First-principles data

Task: estimate the r2SCAN+rVV10 result for Hg2ZnMnTe4 in I-42m.
Answer: ΔHf -0.34 eV/atom

Q: What does r²SCAN give for triclinic Bi2Cd3O6 in P-1, no. 2?
A: The ΔHf is -1.18 eV/atom.

Q: What does HSE give for rhombohedral Ca3Ag4ZnAs4S12 in R3, no. 146?
A: The computed band gap Eg is 2.99 eV.

Q: What does HSEsol give for rhombohedral Tl2Mg24Te13Se13 in R3, no. 146?
A: The computed band gap Eg is 1.42 eV.

Q: What does r²SCAN give for cubic NiBe in Pm-3m, no. 221?
A: The mean E_vac for a set of vacancies is 1.19 eV.

Task: estimate the r2SCAN+rVV10 result for tetragonal Cs3SiB11H2 in I4mm, no. 107.
Answer: density ρ 3.76 g/cm3, energy relative to competing phases 24 meV per atom and cohesive energy 4.95 eV/atom

Q: What does r2SCAN+U give for orthorhombic La8Ni3CoO16 in Pmma, no. 51?
A: The ΔHf is -3.04 eV/atom.

Task: estimate the r2SCAN+rVV10 result for rhombohedral CaCdS2(10-14) in R-3m, no. 166.
Answer: ionization potential 5.29 eV

Q: What does r²SCAN give for tetragonal AcFe9Si4 in I4/mcm, no. 140?
A: The surface energy of the most stable facet and termination is 0.94 J m-2 and the Φ (lowest-energy face, lowest-energy termination) is 2.40 eV.

Task: estimate the r²SCAN result for monoclinic NaLi6Pb8Cl24(10-1) in C2, no. 5 (remark: perhaps lowered by a distortion).
Answer: surface formation energy 0.16 J m-2

Task: estimate the GGA-PBEsol result for Ti2GaAl4Ge in Cmmm.
Answer: G 92 GPa and modulus of elasticity 217 GPa

Task: estimate the HSE result for rhombohedral Mg2PdGeO6 in R3, no. 146.
Answer: computed smallest direct gap 3.85 eV

Q: What does r2SCAN+rVV10 give for orthorhombic Pb5Ti4O13 in Pmmn, no. 59?
A: The atomic volume is 13.4 Å3/atom.

Task: estimate the r²SCAN result for tetragonal NiCu4Ge(102) in P4/nmm, no. 129.
Answer: surface formation energy 1.56 J m-2

Task: estimate the r2SCAN+rVV10 result for tetragonal Ba2YO3 in P4/nmm, no. 129.
Answer: B0 45 GPa

Task: estimate the r²SCAN result for tetragonal Ir8ZnGa5As in P4mm, no. 99.
Answer: density ρ 15.79 g/cm3, energy relative to competing phases 84 meV per atom, cohesive energy 5.37 eV/atom and D(EF) 0.20 per eV per atom

Q: What does r²SCAN give for triclinic Li2GdScNb20O32 in P1, no. 1 (remark: the magnetic order is undecided)?
A: The largest atomic magnetic moment is 6.84 μ_B.

Task: estimate the HSEsol result for rhombohedral LaBiAl2O6 in R3, no. 146.
Answer: computed band gap Eg 4.60 eV

Task: estimate the r²SCAN result for interstitial hydrogen (H_i) in orthorhombic HfTaB4 in Immm, no. 71.
Answer: binding energy Eb of one inserted H atom -2.34 eV, volume change on inserting one H atom 2.8 Å³ and change in the cell's net magnetic moment due to a single hydrogen interstitial 0.00 μ_B

Q: What does r2SCAN+rVV10 give for tetragonal ZrSiTe in P4/nmm, no. 129?
A: The B0 is 53 GPa.
As measured, ZrSiTe (P4/nmm) has a bulk modulus of 40.9 GPa (single crystal, high-pressure single-crystal X-ray diffraction).

Task: estimate the HSE result for Ac2AsP in P63/mmc.
Answer: computed band gap Eg 0.56 eV

Task: estimate the r²SCAN result for tetragonal VW8 in I4/mmm, no. 139.
Answer: net magnetization 0.00 Bohr magnetons per atom

Q: What does derived from HSE06, and from the study of a defect (r2SCAN+rVV10, against HSE06's band edges, with one trapped carrier's self-interaction removed) give for a substitutional beryllium impurity at the aluminum site (Be_Al) in monoclinic CsAlTe2 in C2/c, no. 15?
A: The distance from the dopant's acceptor transition level to the nearer of the VBM and CBM is 0.93 eV.

Task: estimate the HSE result for orthorhombic Ag2ZnCl4 in Pnma, no. 62.
Answer: computed band gap Eg 3.49 eV

Task: estimate the r²SCAN result for RbHf2Zr3N6 in P-3m1.
Answer: Wulff area ratio A_{hkl}/A_total for the dominant form 65 %, elongation of the Wulff shape 1, Wadell sphericity of the Wulff polyhedron 0.64 and formation energy ΔEf for a 5 nm crystallite -1.620 eV/atom

Task: estimate the HSE06 (on a learned potential's structures, which DFT didn't relax again where its forces were small, with any size correction from that potential's own relaxations, and in HSE06's lattice) result for rhombohedral CrRhO3 in R-3, no. 148 (ion: Cu, by: interstitial, directions: 1).
Answer: HSE06 migration barrier of interstitial Cu along the lowest-energy path 2.91 eV

Q: What does revTPSS give for monoclinic Cu2RuCl5 in Cm, no. 8 (remark: the magnetic order is undecided)?
A: The largest atomic magnetic moment is 0.41 μ_B, the spontaneous magnetization is 0.07 T, the absolute value of the spin polarization at EF is 70 % and the lowest energy among non-FM spin configurations, referenced to FM is 6 meV per magnetic atom.

Q: What does HSE give for BaSm2O4 in Pnma?
A: The density ρ is 7.21 g/cm3 and the energy relative to competing phases is -13 meV per atom.

Q: What does r²SCAN give for ThHfMoRe3 in P63mc (no spin)?
A: The atomic volume is 18.8 Å3/atom.

Task: estimate the r²SCAN result for hexagonal NbMoNi6 in P-6m2, no. 187.
Answer: ΔHf -0.13 eV/atom

Q: What does GGA-PBEsol give for orthorhombic Hf3Ir2CuInSb2 in Imm2, no. 44?
A: The ΔHf is -0.64 eV/atom.

Q: What does r²SCAN give for hexagonal WRe2N in P-6m2, no. 187?
A: The B0 is 387 GPa.